[DFT-PBEsol] Cu2NiSn (P4/mmm), -3% uniaxial strain along [110]: volume = 13.1 Å³ per atom; vs experiment: unstrained Cu2NiSn (Fm-3m): volume 13.26 Å³/atom (diffraction)
[PET-OMat-S (machine-learned potential)] Fe2Ni2Pt3 (Cm, No. 8), -3% isotropic strain within the (010) plane: volume = 12.6 Å³ per atom
[HSE06+D3] SeO2 (Pmc21): volume = 14.8 Å³ per atom; vs experiment: SeO2 (P42/mbc): volume 14.58 Å³/atom (139 K, diffraction)
[DFT (r2SCAN)] CuGaOS (P2_1/c, No. 14): volume = 16.8 Å³ per atom
[DFT (LDA)] As2Ba4O (I4mm, No. 107): volume = 31.1 Å³ per atom
[PET-OMat-S (machine-learned potential)] Co6Fe3Ni2Pd4 (Cm, No. 8), ordered, space group Cm, 33% unlike pairs: volume = 12.4 Å³ per atom
[MS1] BMg3N3 (P4/mmm, No. 123), [001] axis strained uniaxially by +0.5%: volume = 10.7 Å³ per atom; vs experiment: unstrained BMg3N3 (P63/mmc): volume 12.46 Å³/atom (diffraction)
[rVV10] C6H7FO3 (P1, No. 1), under an applied pressure of 2 GPa: volume = 7.4 Å³ per atom; vs experiment: C6H7FO3 (P1) at ambient pressure: volume 8.39 Å³/atom (150 K, diffraction)